* CaPtSiGe2 in I4mm, +2.4% biaxial strain in the (110) plane: PBEsol+SOC calculated Eg 0.00 eV
* ordered In₀.₈Ga₀.₂N in R3m: HISS calculated Eg 1.40 eV [experiment: In0.8Ga0.2N (alloy, P63mc): band gap 0.98 eV (film, 10 K, photoluminescence)]
* PtS₂ in R-3m, -1.2% biaxial strain in the (0001) plane: GW (G0W0 from PBE) calculated Eg 1.25 eV [experiment: unstrained PtS2 (P-3m1): band gap 0.95 eV (layer-type structure)]
* L12 Pt₃Ag, +0.8% uniaxial strain along [001]: DFT-LDA calculated Eg 0.00 eV
* AlB₂N₃ in P3m1, at 4.5 GPa: rSCAN calculated Eg 3.65 eV
* ordered BaGa₀.₅Al₀.₅ in R3m, +1.5% biaxial strain in the (0001) plane: DFT (PBEsol) calculated Eg 0.00 eV
* CaPd₂As₂P₂ in Immm: BEEF-vdW calculated Eg 0.00 eV
* Mg₂ScAu in F-43m: DFT (PBEsol) calculated Eg 0.00 eV
* Pb5Si2C in Cmm2: rSCAN calculated Eg 0.00 eV
* TaNbSn in I4mm: DFT (PBEsol) calculated Eg 0.00 eV
* PdPtSn4 in P4/mmm: WC calculated Eg 0.00 eV
* Sc₃Sb in Pm-3n: HSE06 hybrid DFT calculated Eg 0.00 eV
* IrSb in P63/mmc, +3.6% uniaxial strain along [1-100]: vdW-DF3-opt2 calculated Eg 0.00 eV
* Ta₂VC in P6₃/mmc: WC calculated Eg 0.00 eV
* RuPt in P4/mmm, +2.25% shear strain between [100] and [001]: HSE06 hybrid DFT calculated Eg 0.00 eV
* Y₂Se₃ in R-3c: HSE06 hybrid DFT calculated Eg 2.86 eV